DFT results

MgNi2P2 in Fmmm was studied in r2SCAN, where its volume equals 13.1 Å³/atom.
Ba4SrTe5 in R-3m was studied in HSE06, where its theoretical smallest direct gap equals 2.800 eV.
AgZr₂ in Immm, No. 71 was studied in PET-OMat-S (machine-learned potential), where its volume equals 21.5 Å³/atom. As measured, AgZr2 (I4/mmm) has a volume of 21.08 Å³/atom (diffraction).
Within r2SCAN, Mo₃TiB₄ in Pmm2, No. 25 is found to have an energy of formation of -0.69 eV/atom.